Calculated properties

Q: What does rVV10 give for C₁₀H₈N₂ in P2₁/c (under 3 GPa pressure)?
A: The average volume per atom is 8.7 Å³/atom.
As measured, C10H8N2 (P21/c) at ambient pressure has a volume of 10.67 Å³/atom (100 K, diffraction).

Q: What does GFN1-xTB (tight binding) give for InAl4NAs4 in R3m?
A: The average volume per atom is 20.6 Å³/atom.

Task: estimate the SevenNet-l3i5 (machine-learned potential) result for TaFeRh6 in P4/mmm.
Answer: average volume per atom 14.4 Å³/atom

Q: What does PBEsol give for SrMn2F6 in P-31m?
A: The average volume per atom is 15.1 Å³/atom.

Task: estimate the HSE06 result for Au2GaSn2 in Cmc21 (-1.2% uniaxial strain along [010]).
Answer: average volume per atom 24.2 Å³/atom

Task: estimate the MACE-MPA-0 (machine-learned potential) result for SnSi₃O₈ in Immm (uniaxially strained by -2.25% along [100]).
Answer: average volume per atom 9.1 Å³/atom

Task: estimate the PET-OMAD-S (machine-learned potential) result for Cu3Au-type PdCu₃ (uniaxially strained by +1% along [001]).
Answer: average volume per atom 12.2 Å³/atom
Measurements on unstrained PdCu3 (Pm-3m) find a volume of 12.56 Å³/atom (diffraction).

Task: estimate the r²SCAN+D3(BJ) result for VSn₃SSe₇ in P3m1.
Answer: average volume per atom 24.4 Å³/atom

Task: estimate the r²SCAN result for BaCa4Te3Se2 in Cm (-1.2% biaxial strain in the (010) plane).
Answer: average volume per atom 31.5 Å³/atom

Task: estimate the r²SCAN result for GeSi₃C₃Sn in P3m1 (uniaxially strained by -1% along [0001]).
Answer: average volume per atom 14.0 Å³/atom

Task: estimate the PBEsol result for Co7RhNi2 in P3m1.
Answer: average volume per atom 10.8 Å³/atom

Task: estimate the PET-OMAD-S (machine-learned potential) result for TiPt2Al5 in I4/mmm (-2.4% uniaxial strain along [100]).
Answer: average volume per atom 14.8 Å³/atom

Task: estimate the PBEsol result for the hafnium tin titanium sulfide HfSn₂TiS₈ in C2/m ((001) biaxial strain, ε = +1.2%).
Answer: average volume per atom 22.4 Å³/atom

Task: estimate the HISS result for Mo₂Al₃ intermetallic in I4/mmm ((001) biaxial strain, ε = -2.4%).
Answer: average volume per atom 14.6 Å³/atom

Task: estimate the PET-OMat-S (machine-learned potential) result for the cobalt nickel silicide CoNiSi₂ in P2₁.
Answer: average volume per atom 11.1 Å³/atom

Task: estimate the PBEsol result for the nickel tungsten arsenide NiWAs₂ in P6₃/mmc.
Answer: average volume per atom 14.9 Å³/atom